Os$_3$Ge [P6$_3$/mmc, No. 194] was studied in DFT-LDA, where its V/N equals 13.9 A^3/atom. Ni$_3$Co$_3$FeMn [Amm2, No. 38] was studied in PET-OMat-S (machine-learned potential), where its Voigt–Reuss–Hill shear modulus equals 82.34 GPa, its aggregate Young's modulus Y (VRH) equals 212.4 GPa, its Poisson's ratio (Voigt–Reuss–Hill average) equals 0.289, its longitudinal wave velocity of the polycrystalline aggregate equals 5.660 km/s, its polycrystalline transverse sound velocity equals 3.081 km/s and its Debye temperature derived from elastic moduli equals 458.8 K. Within HSE, NiPdCo$_2$Ru$_4$ [Amm2, No. 38] (remark: doubtful: it includes the strain energy of another functional's geometry) is found to have an enthalpy of formation of 0.17 eV per atom. ordered Cs$_{0.5}$K$_{0.5}$CuC$_2$ [P4/mmm, No. 123] was studied in GGA-PBEsol, where its enthalpy of formation equals 0.39 eV per atom. In experiments on unstrained Cu2GeSe3 (Cc), the volume is 21.48 Å³/atom (293 K, diffraction). Within GGA-PBEsol, copper germanium selenide [Cc, No. 9] (+0.5% uniaxial strain along [100]) is found to have a V/N of 21.3 A^3/atom. CoAl8 [I4/mmm] was studied in PET-OMat-S (machine-learned potential) (remark: doubtful: the cell is unstable against strain in DFT), where its elastic stiffness c44 equals 16.16 GPa, its Poisson's ratio (Voigt–Reuss–Hill average) equals 0.393, its longitudinal wave velocity of the polycrystalline aggregate equals 6.081 km/s, its polycrystalline transverse sound velocity equals 2.550 km/s and its Debye temperature derived from elastic moduli equals 346.5 K. HgCd$_2$Se$_3$ [Imm2, No. 44] was studied in PBEsol+D3 (remark: doubtful: it includes the strain energy of another functional's geometry), where its enthalpy of formation equals -0.40 eV per atom. Within GGA-PBEsol, ordered Ta$_{1.5}$Nb$_{0.5}$Mo [I4/mmm, No. 139] is found to have a near-Fermi-level density of states (DOS, window half-width ≈ 0.4 eV) of 0.975 states/eV per atom.